Crystal & Symmetry & Case & Theory & Calculated band gap [eV] & experiment \\
\hline
Sc$_2$GaAlN$_4$ & P4/mmm, tetragonal & - & DFT-PBE & 0.4 & - \\
NbMo2 & P-3m1 & (10-10) surface, 7.7 Å film & DFT-PBEsol & 0.0 & - \\
6R-CaSi$_2$ (11$\bar{2}$0) & - & 3.9 Å film & DFT-r2SCAN & 0.0 & bulk CaSi2 (6-layer polytype, R-3m): band gap 0 eV (metallic, no gap) \\
pyrite-type SiP$_2$ (001) & Pa$\bar{3}$, cubic & 11.4 Å film & DFT-PBE & 0.0 & bulk SiP2 (phase not stated): band gap 2.0 eV \\